At the G0W0@r2SCAN level, Ag3PO4 (P-43n) (on the r2SCAN structure) shows a computed bandgap of 2.41 eV. At the GW (G0W0@HSE06) level, orthorhombic copper cadmium germanium selenide shows a computed bandgap of 1.24 eV. In experiments on it, the band gap is 1.2 eV (wurtz-stannite, 300 K, direct). According to GW (G0W0@r2SCAN), Y3CuSiS7 (P6_3) has a computed bandgap of 3.05 eV. At the GW (G0W0@r2SCAN) level, Ag2HgSiSe4 (I-42m) shows a computed bandgap of 0.99 eV. At the HSE06 level, KTeF6 (R-3m) shows a computed bandgap of 1.56 eV. At the r2SCAN+U level, Ca2CrMoO6 (P2_1/c) shows a computed bandgap of 0.92 eV. At the HSE06 level, MnAuBr4 (P-1) shows a computed bandgap of 1.03 eV. At the HSE06 level, SrCa2RhO5 (Immm) shows a computed bandgap of 1.63 eV. According to HSE06, a random mixed crystal of Bi0.125La0.875VO4 (I4_1/amd) has a computed bandgap of 4.54 eV. According to G0W0@HSE06, CuNb3O8 (P21/c) (on the r2SCAN structure) has a computed bandgap of 1.68 eV. Measurements on it find a band gap of 1.27 eV (powder, optical absorption edge). At the GW (G0W0@r2SCAN) level, AgC12N2H8Cl (C2) shows a computed bandgap of 3.76 eV. According to GW (G0W0@r2SCAN), Ag2HgSnS4 (Pmn21) has a computed bandgap of 1.12 eV. Measurements on it find a band gap of 1.32 eV (wurtzite-stannite). According to r2SCAN+rVV10, YNb6Cl18 (R-3) has a computed bandgap of 0.29 eV. According to GW (G0W0@HSE06), Cu2HgGeSeS3 (Cm) has a computed bandgap of 1.16 eV. At the G0W0@r2SCAN, plus r2SCAN's shift by spin-orbit coupling level, Ag2MoI4O14 (C2/c) (on the r2SCAN structure) shows a computed bandgap of 3.92 eV. According to HSE06, Rb6PaO6 (R-3) has a computed bandgap of 0.60 eV. At the r2SCAN+rVV10 level, Cs3AgCu2Cl8 (C2/m) shows a computed bandgap of 0.13 eV. At the G0W0@HSE06 level, copper aluminium ditelluride (CuAlTe2) (I-42d) (on the r2SCAN+rVV10 structure) shows a computed bandgap of 2.68 eV. As measured, it has a band gap of 2.06 eV. According to GW (G0W0@r2SCAN), Cu2ZnGeTeS3 (Cm) has a computed bandgap of 1.13 eV. At the HSE06 level, CaGaTeO6 (P-31c) shows a computed bandgap of 0.44 eV. According to GW (G0W0@HSE06), Cu2HfTe3 (C2/m) has a computed bandgap of 0.73 eV. According to HSE06, a random mixed crystal of As1.8Bi0.2Te3 (R-3m) has a computed bandgap of 0.78 eV. At the HSE06 level, Sr3Cr2NbO9 (P-3m1) shows a computed bandgap of 1.30 eV. At the HSE06 level, a random mixed crystal of In2O2.938Se0.062 (Ia-3) shows a computed bandgap of 1.74 eV. According to GW (G0W0@r2SCAN), CuZn2GaTe4 (I-42m) has a computed bandgap of 1.89 eV. At the HSE06 level, a random mixed crystal of Cu0.5Zn0.5WO4 (P2/c) (remark: The cell didn't keep the structure that is given, since it was strained by 5%, so its values are those of a distorted form) shows a computed bandgap of 3.43 eV. At the HSE06 level, Cu3Sn3S8 (R-3m) shows a computed bandgap of 0.82 eV. According to HSE06, TlSn5Br12 (C2/m) has a computed bandgap of 0.23 eV. According to HSE06, Zn2OsCl8 (P-1) has a computed bandgap of 1.70 eV. At the r²SCAN level, LiMnPu2O8 (Cmmm) shows a computed bandgap of 0.34 eV. At the GW (G0W0@r2SCAN) level, La3YO6 (R-3) shows a computed bandgap of 5.78 eV. At the HSE06 level, Rb2CuCrSe4 (Fddd) shows a computed bandgap of 0.31 eV.